First-principles data

ordered In₀.₇₅Al₀.₂₅N (Pm)
functional: DFT (PBE)
average volume per atom: 15 Å^3/atom

(010) CrFeTe₂ surface (Imm2), 11.4 Å slab
functional: DFT (PBE)
surface formation energy: 0.6 J m⁻²

InSbSe₃ (R3m), atomically thin sheet, layer count 2
functional: vdW-DF-cx
remark: doubtful
conduction band minimum below the vacuum level: 4.6 eV

tetragonal BiOI (P4/nmm), sheet, 1 layer
functional: PBE+D3(BJ)
cleavage energy: 0.3 J m⁻²

(100) Ca₄P₂O surface (I4/mmm), 8.9 Å slab
functional: DFT (PBEsol)
surface formation energy: 0.9 J m⁻²

Li₃Au (Fm3̄m), neutral Li monovacancy (next to 4 Au and 4 Li), supercell of 32 atoms
functional: DFT-LDA
electronic density of states near the Fermi level (within about 0.4 eV): 0.320 states/eV per atom

Lu₂CoGa₈ (P4/mmm), Al on the Ga site (site 1 of 3), Al doping level: 12.5%
functional: DFT (r2SCAN)
electronic density of states near the Fermi level (within about 0.4 eV): 0.311 states/eV per atom

LaY₂NbO₇ (Cmcm)
functional: DFT (PBE)
ρ_calc: 5.681 g/cm^3
average distance from each atom to its closest neighbor: 2.108 Å
cell parameter a: 10.69 Å
b-axis lattice constant: 7.479 Å
unit-cell parameter c: 7.631 Å
mean La–neighbor distance (4 nearest neighbors): 2.434 Å

(110) β-CoAl surface, 10.0 Å slab
functional: DFT (PBE)
electronic density of states near the Fermi level (within about 0.2 eV): 0.588 states/eV per atom

(101̄0) hexagonal CdTe surface, 15.9 Å slab
functional: DFT (PBEsol)
average distance from each atom to its closest neighbor: 2.782 Å
distance between the top and bottom atomic planes of the slab: 13.78 Å
minimum interatomic distance: 2.706 Å

CoFe, (010) thin film, slab thickness ca. 8 Å, Miller indices {110} referred to the underlying cubic lattice
functional: DFT (PBEsol)
computed E_g: 0.0 eV

Zn2SeTe (P3m1), (11-20) surface, 8.4 Å film
functional: PBE+D3
remark: doubtful: it includes the strain energy of another functional's geometry
surface formation energy: 0.4 J m⁻²

2H-WS2 (P63/mmc), sheet, 1 layer
functional: DFT (PBE)
conduction band minimum below the vacuum level: 3.7 eV
experiment: WS2 (R3m): electron affinity = 3.62 eV (film, 1 layer, inverse photoemission with UPS)

TaIrO₄ (Pmn2₁)
functional: vdW-DF-cx
electronic density of states near the Fermi level (within about 0.4 eV): 0.337 states/eV per atom

(110) rock-salt NaCl surface (Fm3̄m), 4.0 Å slab
functional: PET-OMat-S (machine-learned potential)
surface formation energy: 0.3 J m⁻²
experiment: NaCl (Fm-3m): surface energy = 0.3 J/m² (experimental)

Cs4PBr (R-3m), (11-20) surface, 6.2 Å film
functional: DFT (PBE)
average distance from each atom to its closest neighbor: 3.415 Å
distance between the top and bottom atomic planes of the slab: 3.773 Å
minimum interatomic distance: 3.320 Å

Pb, (0001) film, about 15 Å thick, with Sn for the outermost Pb
functional: DFT (PBEsol)
average distance from each atom to its closest neighbor: 3.341 Å
distance between the outermost atomic planes: 11.20 Å
nearest-neighbor distance between a substituted site and the rest of the film: 3.316 Å

HfVO4 (I41md), (110) surface, 9.5 Å film
functional: DFT (PBE)
remark: doubtful
electronic density of states near the Fermi level (within about 0.2 eV): 0.190 states/eV per atom
spin polarization P close to the Fermi level: 99.95 %

(010) alpha-PbF₂ surface, 3.9 Å slab
functional: DFT (PBEsol)
valence band maximum below the vacuum level: 6.8 eV

CaWO4 (I41/a), (001) surface, 5.8 Å film
functional: HSE06@PBE
computed smallest valence-to-conduction band gap at the same k-point: 6.115 eV

Mg₂AlN₂I (I4̄m2), neutral I monovacancy, 30-atom supercell, referenced to the pure elements
functional: DFT (PBEsol)
energy of formation: 2.0 eV

NbSiC2 (P63mc), (11-20) surface, 6.4 Å film
functional: DFT (PBE)
conduction band minimum below the vacuum level: 3.6 eV

ThBiSe (P4/nmm)
functional: r2SCAN+SOC
electronic density of states near the Fermi level (within about 0.4 eV): 0.615 states/eV per atom

ordered Zr₀.₂₅Ti₁.₇₅N (Amm2), neutral N monovacancy (site 2 of 3), 24-atom supercell, referenced to the pure elements
functional: DFT (PBEsol)
remark: doubtful: it includes the strain energy of another functional's geometry
energy of formation: 5.2 eV

ZrN (P6₃/mmc), neutral Zr monovacancy, Zr-rich case, periodic cell with 36 atoms
functional: DFT (r2SCAN)
remark: doubtful: it includes the strain energy of another functional's geometry
energy of formation: 4.3 eV

(110) CoAgCu surface (I4mm), 3.7 Å slab
functional: DFT-LDA
magnetization M: 0.6 μ_B/atom

(010) TaWO₄ surface (Cmmm), 3.6 Å slab
functional: DFT (PBE)
surface formation energy: 1.3 J m⁻²

ScAlN2 (R-3m), neutral Sc vacancy, under +2% of biaxial strain in the (0001) plane ({111} on the underlying cubic axes), 32-atom cell, from the pure elements
functional: DFT (PBE)
remark: doubtful: it includes the strain energy of another functional's geometry
energy of formation: 8.7 eV

Ag2CuSn (Pmn21)
functional: SevenNet-0 (machine-learned potential)
lowest optical-branch frequency at the BZ center (negative for an imaginary mode): 55.22 cm^-1

ordered Si₀.₈₇₅Ge₀.₁₂₅ (Cm), Ga on the Ge site, 1 out of 4
functional: DFT (PBEsol)
ΔE_sub: 0.5 eV

(112̄0) ordered Ga₀.₅Sc₀.₅N surface (R3m), 6.6 Å slab
functional: DFT (PBEsol)
computed E_g: 1.7 eV

cubic perovskite MgRbF₃ (Pm3̄m)
functional: PBE+D3
isotropic shear modulus μ (Hill approximation): 43.47 GPa
E_Hill: 106.8 GPa
C11: 114.3 GPa
C12: 40.90 GPa
C44: 48.65 GPa
isotropic Poisson ratio (VRH): 0.228